Compound; Space group; System; expt.; Theory; Result
C3 Ti2 V1; Immm; -; -; anisotropic Eliashberg theory in r²SCAN; superconducting temperature by anisotropic Eliashberg theory in r2SCAN, with any correction for spin-orbit coupling 4.9 K
Al4 C4 Li1 Lu1; P-3m1; -; -; r²SCAN; formation energy -0.35 eV/atom
F2 O1 S1; Cm; -; -; BSE on r²SCAN; "linear dichroism of the S K edge 1.82 Mb; depth of the S K edge's first peak under the conduction band by the Bethe-Salpeter equation 7.4 eV"
WSiO5; C2/c; -; -; r²SCANh; "electronic permittivity 4.15; lowest optical vibration at Γ -224 cm⁻¹; highest vibration at Γ, with the longitudinal shift 1166 cm⁻¹"
Ca1 Cu4 Si3; P4/mmm; -; -; r²SCAN; "density 5.20 g/cm³; energy above competing phases 60 meV/atom; cohesive energy 4.21 eV/atom; states at Fermi level 0.33 per eV per atom"
Mo1 Tc2 W1(111); Fm-3m; -; -; r²SCAN; surface energy 3.02 J/m2
Mo2 Ta1; I4/mmm; -; -; r²SCAN; magnetic moment 0.00 μB/atom
Cu3 In2 Lu1 O6; C2/m; temperature: 300, grain: 50; -; HSE; "lattice thermal conductivity along c at 300 K by the Boltzmann equation in HSE06 30.19 W/(m K); share of the lattice thermal conductivity in HSE06 at 300 K that is left in grains of 50 nm 29 %"
Ni1 O3 Pt1; R-3; -; -; r²SCAN; bulk modulus 207 GPa
O6 Sn3 W1; P-1; -; -; Meep, on r²SCAN with the gap of HSE06; "wire grid's extinction ratio at 193 nm 37.3 dB; wire grid's transmittance at 193 nm 27 %"
Hg1 O3 Si1; P63/m; -; -; r²SCAN0; formation energy -1.88 eV/atom
B1 Cu1 Se2; Pna21; -; -; r²SCAN; bulk modulus 96 GPa
TiV2O6; P42/mnm; -; -; r²SCAN+U; "density 4.52 g/cm³; energy above competing phases 19 meV/atom"
Be2 Ge1 N4 Zr1; I-42m; -; -; a fit to the RPA's screening (on r²SCAN's bands); inverse range of the screening 1.44 Å⁻¹
Cu4 Zn1; I4/m; -; -; r²SCAN; "shear modulus 51 GPa; Young's modulus 137 GPa"
Ge1 Se1; Cmc21; -; Ge1 Se1 (Pnma): volume 22.91 Å³/atom (diffraction); r²SCAN+D4; volume 24.2 Å³/atom
F2 La1 N1; Immm; -; -; r²SCANh; volume 21.1 Å³/atom
Mg2SnGeSb4; I-4; wavelength: 850, thickness: 1000, diameter: 20, bias: 1, gap: HSE06, bands: hse06; -; HSE06, with r²SCAN's spin-orbit correction; calculated band gap in the photodiode 0.77 eV
Fe1 Mn3; Pm-3n; -; -; r²SCAN; "shear modulus 61 GPa; Young's modulus 145 GPa"
Al3 Ga1 O6; Cm; temperature: 300, grain: 20; -; Boltzmann equation in PBEsol; "mean lattice thermal conductivity at 300 K by the Boltzmann equation in PBEsol 23.51 W/(m K); lattice thermal conductivity in its worst direction at 300 K by the Boltzmann equation in PBEsol 16.47 W/(m K); ratio of the best direction's lattice thermal conductivity to the worst's at 300 K by the Boltzmann equation in PBEsol 1.99; mean width of the phonons, as a share of their frequency, at 300 K by the Boltzmann equation in PBEsol 0.88 %; share of the lattice thermal conductivity that is tunnelling between modes at 300 K by the Boltzmann equation in PBEsol 1.48 %; mean lattice thermal conductivity in grains of 20 nm at 300 K by the Boltzmann equation in PBEsol 8.08 W/(m K)"
Bi1 F6 Sb1; Pmn21; -; -; r²SCAN with the gap of HSE06, with independent particles; "film's extinction coefficient k at 193 nm 0.37; film's refractive index n at 193 nm 2.51"
Ba1 Cu2 K1 Sb2(021); Pnnm; -; -; r²SCAN+rVV10; work function 3.79 eV
Ti2SiC; P63/mmc; (10-11) surface; -; r²SCAN; surface energy 2.26 J/m2
Ir2 Sn3(0001); P-3m1; -; -; r²SCAN; work function 4.59 eV